Computed values

Within DFT (r2SCAN), the (010) face of Nb2O8RuW [Cmmm] (film thickness 10.3 Å) is found to have a near-Fermi-level density of states (DOS, window half-width ≈ 0.2 eV) of 0.510 states/eV per atom. Within PET-MAD-S 1.6 (machine-learned potential), NbMo5CN5 [Pm] is found to have an E_f of -0.55 eV atom⁻¹. Within DFT (LDA), Cu7PdPt4 [P-3m1] is found to have a near-Fermi-level density of states (DOS, window half-width ≈ 0.4 eV) of 0.408 states/eV per atom. Within HSE06+D3, AlGaTe5 [P1] is found to have a theoretical electronic band gap of 1.12 eV. Within r2SCAN+D3(BJ), Au substituting for Ag in MgAg2In [Fm-3m] (1 in 16) (remark: doubtful) is found to have a near-Fermi-level density of states (DOS, window half-width ≈ 0.4 eV) of 0.226 states/eV per atom. Within DFT (r2SCAN), the (11-20) face of Ge2O6Zr [P-31m] (film thickness 9.8 Å) is found to have a CBM depth below vacuum of 3.63 eV. BiPu4Sb3 [Pm-3m] was studied in PET-OMat-S (machine-learned potential), where its isotropic aggregate VS equals 1.655 km/s and its θD from the mean sound velocity equals 173.8 K. Within hybrid DFT (HSE06), Ag3In [I4/mmm] (remark: doubtful: the k-mesh, or the interpolation on it, may be too coarse) is found to have a near-Fermi-level density of states (DOS, window half-width ≈ 0.4 eV) of 0.268 states/eV per atom. Cd substituting for In in Mg2InBi [Pmmn] (1 in 8) was studied in hybrid DFT (HSE06), where its near-Fermi-level density of states (DOS, window half-width ≈ 0.4 eV) equals 0.395 states/eV per atom. W substituting for In in antiperovskite Sc3InN [Pm-3m] (1 in 8) was studied in PET-MAD-S 1.6 (machine-learned potential), where its substitutional energy equals 2.43 eV. Substitutional titanium on the yttrium site (Ti_Y) (8-fold site) in GaPd2Y3 [P4/mmm] (1-in-12 replacement) was studied in hybrid DFT (HSE06), where its near-Fermi-level density of states (DOS, window half-width ≈ 0.4 eV) equals 0.511 states/eV per atom. Within rev-vdW-DF2, Al2GaGeRhSc3Sn [Pm] (remark: doubtful: it includes the strain energy of another functional's geometry) is found to have a ΔH_mix relative to Sc3RhGaAl2Ge2 (Amm2) and Sc3RhGaAl2Sn2 (Amm2) of 8.910 meV/atom. Experiment gives Mo0.5W0.5Se2 (monolayer, P63/mmc) an optical gap of 1.57 eV (monolayer, 300 K, photoluminescence). Within DD-r2SCANH, MoSe4W [P-6m2] is found to have a theoretical largest gap near EF of 1.407 eV and a theoretical E_gap (HOMO-LUMO) of 1.407 eV. The (10-11) face of In4PdPt2 [R-3m] (film thickness 10.8 Å) was studied in r2SCAN+rVV10, where its theoretical electronic band gap equals 0.00 eV. Within DFT (LDA), the neutral selenium vacancy (V_Se) (site 3 of 4) in GaIn3Se4 [R3m] (32-atom simulation cell) is found to have a theoretical E_gap (HOMO-LUMO) of 0.072 eV. Within MACE-MPA-0 (machine-learned potential), Cd2HgZn2Se5 [R3m] is found to have an atomic volume of 27.6 Å^3/atom. Within TM, the (110) face of AuBa3 [Cmcm] (film thickness 12.6 Å) is found to have a near-Fermi-level density of states (DOS, window half-width ≈ 0.2 eV) of 1.372 states/eV per atom. As measured, SmScO3 (Pnma) has a = 5.758, b = 7.975, c = 5.531 Å (diffraction, on the paper's own axes). Within DFT-PBEsol, perovskite samarium scandium oxide is found to have a cell parameter a of 5.725 Å, a unit-cell parameter b of 7.898 Å, a c-axis lattice parameter of 5.504 Å, a volumetric mass density of 6.495 g cm⁻³, a mean distance to the closest neighbouring atom of 2.119 Å and a shortest interatomic contact of 2.078 Å. Substitutional bismuth on the molybdenum site (Bi_Mo) in Al5Mo [R-3c] (1-in-8 replacement) was studied in r2SCAN+SOC, where its substitutional energy equals 5.74 eV. A (001) thin film of CZnZr2 (roughly 9 angstroms thick, using the ordered phase's crystallographic axes, outermost zinc atoms replaced by cadmium) was studied in SG4, where its theoretical electronic band gap equals 0.00 eV. Within hybrid DFT (HSE06), Ag2AuIn2Pd2 [C2/m] is found to have a near-Fermi-level density of states (DOS, window half-width ≈ 0.4 eV) of 0.257 states/eV per atom. The (110) face of F8NiY2 [C2/m] (film thickness 16.5 Å) was studied in DFT (r2SCAN), where its γ_surf equals 1.13 J m-2. Within r2SCAN+rVV10, the (110) face of AlFeRuTa [F-43m] (film thickness 4.2 Å) is found to have a max. atomic spin moment ms of 2.403 μB. Within DFT-PBEsol, a neutral scandium-on-selenium antisite defect (Sc_Se) in SSc5Se4 [I4/m] (30-atom simulation cell) is found to have a near-Fermi-level density of states (DOS, window half-width ≈ 0.4 eV) of 0.632 states/eV per atom. Substitutional bismuth on the tellurium site (Bi_Te) (site 3 of 6) in Cd4SeTe6Zn3 [R3m] (1-in-18 replacement) was studied in SOGGA (remark: doubtful: it includes the strain energy of another functional's geometry), where its substitutional energy equals 1.81 eV. A neutral Zn-on-Mg antisite (site 1 of 2) in Mg2SnZnO4 [Pm] (32-atom cell, from the pure elements) was studied in MACE-MPA-0 (machine-learned potential), where its defect formation energy equals 2.38 eV. Within rVV10, substitutional molybdenum on the niobium site (Mo_Nb) in L21 AlNbRu2 (1-in-8 replacement) is found to have a near-Fermi-level density of states (DOS, window half-width ≈ 0.4 eV) of 0.258 states/eV per atom. Within optPBE-vdW, substitutional cadmium on the magnesium site (Cd_Mg) (4-fold site) in Mg9Si5 [P63/m] (1-in-18 replacement) is found to have a near-Fermi-level density of states (DOS, window half-width ≈ 0.4 eV) of 0.105 states/eV per atom. Bi2Cu2HfO4SSe [Cmcm] was studied in mBJ, where its theoretical electronic band gap equals 1.10 eV. Within DFT (r2SCAN), the neutral antimony vacancy (V_Sb) in LaO6PtSb [P312] (54-atom simulation cell) is found to have a net spin magnetic moment per cell of 5 μB and a max. atomic spin moment ms of 0.465 μB. Within DFT (r2SCAN), a (110) thin film of Fe2Ge (~11 Å thick) is found to have a near-Fermi-level density of states (DOS, window half-width ≈ 0.2 eV) of 0.483 states/eV per atom, a spin polarization around the Fermi energy of -34.09 % and a max. atomic spin moment ms of 2.792 μB. MgMoTi2 [P4/mmm] was studied in DFT-PBEsol, where its E_f equals -0.02 eV atom⁻¹.